Simulation summary

orthorhombic TaWAu8 in Cmmm by LDA -> calculated band gap 0.00 eV
orthorhombic NaInH4 in Cmcm by DD-RSH-CAM -> calculated smallest direct gap 7.199 eV
monoclinic Cd2Sn2As2BiSb in C2 by PBEsol -> volume 31.6 Å³/atom
monoclinic ScIn2S4Br in C2/m, cell parameters taken from ScBi2S4Br by HSE06 -> mean distance to the nearest neighbour 2.662 Å, mean distance from the In site to its 3 nearest neighbours 2.572 Å
tetragonal Ca2ZnSnN in P4/mmm by r2SCAN+D3(BJ) -> volume 20.2 Å³/atom
trigonal PNS in P3_2 by HSE06 (remark: doubtful: it includes the strain energy of another functional's geometry) -> energy of formation -0.06 eV/atom
cubic MgSc3O in Pm-3m, +4.5% shear, axes [110] and [001] by HSE12 -> lowest optical phonon at the zone centre (negative if imaginary) 212.0 cm⁻¹
TlSbF6 in R-3 by HSE06 -> lowest optical phonon at the zone centre (negative if imaginary) 28.92 cm⁻¹
monoclinic TaRh in P2/m by PBEsol -> density 15.28 g/cm³, mean distance to the nearest neighbour 2.730 Å, lattice constant a 4.817 Å, lattice constant b 2.822 Å, lattice constant c 7.047 Å, β of the conventional cell 105.0 °
rhombohedral KHBr2 in R-3m, uniaxial strain ε = -2.4% along [1-100] by HSE06 -> lattice constant a 5.114 Å, lattice constant c 19.31 Å, density 2.235 g/cm³, mean distance to the nearest neighbour 2.106 Å, shortest distance from Br to its first shell of neighbours 1.694 Å, longest distance from Br to its first shell of neighbours 1.694 Å
Ca2CdTeO6 in R3 by HSE06+BSE -> refractive index at 589 nm with excitons 2.011
monoclinic ZrTiTe4 in C2/m, uniaxial strain ε = -1.2% along [100] by rVV10 (remark: without LO-TO splitting) -> top optical phonon 230 cm-1
orthorhombic Ti4CN3 in Cmmm by M06-SX -> density of states within about 0.2 eV of the Fermi level 0.218 states/eV per atom
Hf4SnC2Se in P-6m2 by vdW-DF -> energy of formation -0.96 eV/atom
tetragonal MgZnO2 in P-4m2 by LDA -> calculated smallest direct gap 2.045 eV; vs measured: MgZnO2 (alloy, P63mc): band gap = 4.5 eV (film)
ScPdGa in P-6m2 by BEEF-vdW -> resistivity times mean free path, ρλ (in the basal plane) 16.02 10⁻¹⁶ Ω m², resistivity times mean free path, ρλ (along c) 9.818 10⁻¹⁶ Ω m²
rhombohedral Hg2SeTe in R3m, under biaxial strain of +1.5% in the (11-20) plane by r²SCAN -> strain normal to the (11-20) plane -1.446 %
orthorhombic V2Nb2CN3 in Amm2 by MACE-MPA-0 (machine-learned potential) (remark: without LO-TO splitting) -> top optical phonon 606 cm-1
Mg2SeTe in R-3m, -2.4% biaxial strain in the (0001) plane by r²SCAN -> strain normal to the (0001) plane 1.332 %
orthorhombic VRh2 in Cmcm by HSE06 -> energy of formation -0.43 eV/atom
orthorhombic TaW2Cr in Imm2 by HSE06 -> volume 15.2 Å³/atom
TaZrMoP3 in R3 by r²SCAN -> volume 16.2 Å³/atom
W3Te4 in P63/m by HSE06 -> lowest optical phonon at the zone centre (negative if imaginary) 52.48 cm⁻¹
tetragonal FePt2Cd in P4/mmm by HISS -> calculated band gap 0.00 eV
NiSi2 in Fm-3m, +3.6% biaxial strain in the (111) plane, other dimensions held by PBEsol -> resistivity times mean free path, ρλ (in the basal plane) 11.38 10⁻¹⁶ Ω m², resistivity times mean free path, ρλ (along c) 13.64 10⁻¹⁶ Ω m², energy relative to the unstrained cell 34.74 meV/atom, mean in-plane stress, positive in tension 10.94 GPa
orthorhombic CuPtAl2 in Cmmm by PBEsol (remark: doubtful: it relaxed to a cell whose proportions differ from the given one's by over 8%) -> volume 13.7 Å³/atom
tetragonal SrMg2Sn2 in I4/mmm by r²SCAN (remark: without LO-TO splitting) -> top optical phonon 299 cm-1
alpha-CuInSe2 by N12 (remark: without LO-TO splitting) -> top optical phonon 205 cm-1; vs measured: highest zone-centre phonon = 212 cm⁻¹ (unpolarised far-infrared reflectivity)
Y2CuTe in R3m by LDA -> volume 25.0 Å³/atom
Sn2HfSiO6 in R3, -3% biaxial strain in the (0001) plane by TASK -> calculated band gap 3.11 eV
monoclinic Al2HfO5 in C2/c by r2SCAN+D3(BJ)-ATM (remark: doubtful) -> mean electron mass 1.12 m_e
rhombohedral PtNi2Ge4 in R-3m by LDA -> density of states within about 0.2 eV of the Fermi level 0.333 states/eV per atom